First-principles data

At the r2SCAN level, CoRu₄WTi₂ [C2/m] shows an average volume per atom of 14 Å³/atom.
At the r2SCAN level, RhLi₅O₄ [C2/m] shows an average volume per atom of 10 Å³/atom.
At the PBEsol level, Pb₂SiTeSe₃ [P2₁/m] shows an average volume per atom of 28 Å³/atom.
According to PBEsol, ScGaN2 [R-3m] has an average volume per atom of 10 Å³/atom.
At the HSE06 level, Pt₄UB [P6/mmm] shows an average volume per atom of 16 Å³/atom.
At the rSCAN level, WMn₃O₆ [R3̄] (-1% uniaxial strain along [11-20]) (remark: not the ground state) shows an average volume per atom of 12 Å³/atom. When unstrained WMn3O6 (R-3) is measured, the volume is 11.96 Å³/atom (diffraction).
According to PET-OMat-S (machine-learned potential), Tl4Se5Te [I4/m] (at 1.5 GPa) has an average volume per atom of 28 Å³/atom.
At the r2SCAN level, PbZrTi2O7 [P21/m] shows an average volume per atom of 13 Å³/atom.
At the MS-PBEl level, Cs2RbAsF6 [Fm-3m] shows an average volume per atom of 23 Å³/atom.
At the SevenNet-l3i5 (machine-learned potential) level, Ga₂Al₂InSb₃As₂ [Cm] shows an average volume per atom of 29 Å³/atom.
According to PBEsol, Ag₄Pd₃Mn [Immm] has an average volume per atom of 15 Å³/atom.
According to r2SCAN, CuAlTiSe4 [I-4] has an average volume per atom of 24 Å³/atom.
According to PBEsol, Pd3Fe2Co [Cm] has an average volume per atom of 13 Å³/atom.
At the OFR2 level, MgY2Ag [Amm2] shows an average volume per atom of 25 Å³/atom.
According to MACE-MPA-0 (machine-learned potential), Cd₄Se₃Te [Cm] has an average volume per atom of 32 Å³/atom.
At the r2SCAN level, Co₈Ru [I4/mmm] shows an average volume per atom of 11 Å³/atom.